| crystal | space group | system | functional | calculated band gap [eV] | expt. |
|---|---|---|---|---|---|
| K5H4F | R-3m, rhombohedral | [0001]–[11-20] shear strain: +2.4% | r2SCAN0 | 5.5 | - |
| ScGa2AlN4 | I-4, tetragonal | lattice fixed to that of ScIn2AlN4 | r²SCAN | 2.5 | - |
| BaMgCu2 | R3m, rhombohedral | - | PBEsol | 0.0 | - |
| Ni3Ag | C2/m | - | r²SCAN | 0.0 | - |
| CdZnSe2 | P63mc | on the lattice of HgZnSe2 | HISS | 2.1 | unstrained CdZnSe2 (alloy, F-43m): band gap = 2.1 eV (experimental value quoted from Adachi's 2009 compilation) |
| VBiO5 | C2/c, monoclinic | -0.75% (001) biaxial strain | r2SCAN50+SOC | 5.2 | - |
| anti-CdI2-type Ti2O | P-3m1, trigonal | - | AM05 | 0.0 | - |
| ZrAgAl | P-6m2, hexagonal | uniaxial [0001] strain of -1.5% | r²SCAN | 0.0 | - |
| MgAl2O4 spinel | Fd-3m, cubic | -2.4% biaxial strain parallel to (111), zero out-of-plane strain | LDA | 5.7 | - |
| Sn2S2SeTe | P3m1 | -0.5% uniaxial strain along [1-100] | rVV10 | 0.0 | - |
| trirutile MgTa2O6 | - | uniaxial [110] strain of -0.8% | HSE06 | 4.5 | unstrained MgTa2O6 (P42/mnm): band gap = 4.28 eV (absorption edge in optical transmission) |
| Sn3S2Se4 | P-3m1, trigonal | - | rVV10 | 0.4 | - |
| Ag2BC2 | I4/mmm | - | HSE12 | 0.0 | - |
| ScAgGa | P-6m2 | +0.75% uniaxial strain along [1-100] | HSE06 | 0.0 | - |
| Sc2GaN3 | Immm, orthorhombic | +2.4% (001) biaxial strain | B3LYP | 2.4 | - |
| Ag2PbCl4 | C2/m, monoclinic | - | HSE06 | 3.9 | - |